| crystal | space group | system | theory | remark | result | experiment |
|---|---|---|---|---|---|---|
| ZrGeO4 (zirconium orthogermanate) | Cm | on the lattice of TiGeO4 | HSE06 | - | computed lowest direct bandgap 5.787 eV | - |
| CaInF6 | Fm-3m | - | r²SCAN | - | density of electronic states g(E) within roughly 0.2 eV on either side of the Fermi level 1.745 states/eV per atom; Voigt–Reuss–Hill shear modulus 13.49 GPa; E_Hill 37.39 GPa; C11 130.5 GPa; C12 16.32 GPa; C44 1.86 GPa | - |
| Pb2CaNBi | P4/mmm | - | HSE06 | - | density of electronic states g(E) within roughly 0.2 eV on either side of the Fermi level 0.180 states/eV per atom | - |
| Mg2Zn3Se2O3 | P1 | - | MACE-MPA-0 (machine-learned potential) | - | min. optical phonon freq. at Γ (imag. as negative) 84.69 cm-1 | - |
| HfTaNb2S8 | C2/m | +2% biaxial strain in the (100) plane | HSE06+D3(BJ) | - | computed band gap Eg 0.00 eV | - |
| ordered Mg0.125Cd0.75Zn0.125S | P-42m | at 2 GPa | GLLB-SC | - | computed lowest direct bandgap 2.917 eV | - |
| FeCo15Ni4 | P4/mmm | at 5 GPa | PBEsol | - | net magnetization 1.44 μB per atom | - |
| Ba2N (dibarium nitride) | R-3m | - | rev-vdW-DF2 | - | density of electronic states g(E) within roughly 0.2 eV on either side of the Fermi level 0.654 states/eV per atom; mean Fermi velocity ⟨vF⟩ 2.770 10⁵ m/s | - |
| Mo2WPt6Cu3 | Cmmm | -2% biaxial strain in the (001) plane | PBEsol | - | V/N 13.8 Å3/atom | - |
| ZrCo2P2 | I4/mmm | - | MACE-MPA-0 (machine-learned potential) | - | V/N 12.7 Å3/atom | - |
| delafossite ScCuO2 | R-3m | - | r²SCAN | - | effective mass of electrons 0.70 m0 | - |
| PICl6 | P-421m | at 8 GPa | rev-vdW-DF2 | - | median optical transition energy 6.379 eV | - |
| C7H3ClN2O2 | P-1 | at 3 GPa | PET-MAD-S 1.6+D3(BJ) (machine-learned potential) | - | V/N 10.6 Å3/atom | C7H3ClN2O2 (P-1) at ambient pressure: volume = 12.91 Å³/atom (294 K, diffraction) |
| Sr2HfFeO6 | Fm-3m | - | rMS-RPBEl | - | net magnetization 0.20 μB per atom | - |
| B2 MgLa | - | - | r²SCAN | - | C44 37.16 GPa; Poisson's ratio (Voigt–Reuss–Hill average) 0.251 | - |
| TiTa7 | P4/mmm | -1% uniaxial strain along [001] | r²SCAN | - | V/N 17.9 Å3/atom | - |
| zinc gallium oxide spinel | - | -0.8% uniaxial strain along [001] | LDA | - | effective mass of electrons 0.24 m0 | - |
| FrCrS2 | R-3m | - | r²SCAN | - | directionally averaged hole effective mass (harmonic mean) 1.029 m0; Voigt–Reuss–Hill shear modulus 36.15 GPa; E_Hill 89.41 GPa; C11 113.3 GPa; C12 29.02 GPa; C13 27.65 GPa | - |
| Na4TiVF10 | C2/m | - | MACE-MPA-0 (machine-learned potential) | - | bulk modulus B 36 GPa | - |
| PdAuIn | I4mm | -0.75% uniaxial strain along [001] | r²SCAN+rVV10 | - | density of electronic states g(E) within roughly 0.2 eV on either side of the Fermi level 0.339 states/eV per atom; mean Fermi velocity ⟨vF⟩ 11.02 10⁵ m/s | - |
| SrHfN2O8 | P-3 | - | r²SCAN | - | computed band gap Eg 4.29 eV | - |
| ordered Ga0.875Al0.125Te0.125Se0.875 | P3m1 | -0.5% uniaxial strain along [1-100] | rev-vdW-DF2 | - | V/N 25.6 Å3/atom | - |
| SrCuSeF | P4/nmm | - | PBEsol+D3(BJ) | - | onset energy of strong light absorption (abs. coeff. 10/μm) 2.689 eV; reflectance R at λ = 589 nm 24.75 %; optical constant n at 589 nm 2.966; absorption index k at 589 nm 0.190; optical constant n at 193 nm 3.030; absorption index k at 193 nm 1.565 | - |
| Ti3V2Cr3 | Immm | - | r²SCAN | - | V/N 13.8 Å3/atom | - |
| ordered Mg0.125Zn0.875S0.625Se0.375 | P3m1 | - | r²SCAN | - | formation energy -0.99 eV per atom | - |
| TiSn2S4Se2 | C2/m | - | TM | - | computed band gap Eg 0.15 eV | - |
| SnGe5SeTe5 | Cm | +1.5% uniaxial strain along [001] | r²SCAN | - | computed lowest direct bandgap 0.745 eV | - |
| Mg2InSbO6 | R3 | -2% uniaxial strain along [0001] | HSE06 | - | computed band gap Eg 4.16 eV | - |
| Pt3Ag2Cu2 | C2/m | - | HSE12s | - | computed band gap Eg 0.00 eV | - |
| Co2Pt2Ni3 | Cm | - | r²SCAN | - | computed band gap Eg 0.00 eV | - |
| Ti3SbTe6 | R-3 | - | PBEsol | - | V/N 27.9 Å3/atom | - |
| YTaS4 | P2/m | - | rVV10 | without LO-TO splitting | top zone-centre optical mode 339 cm-1 | - |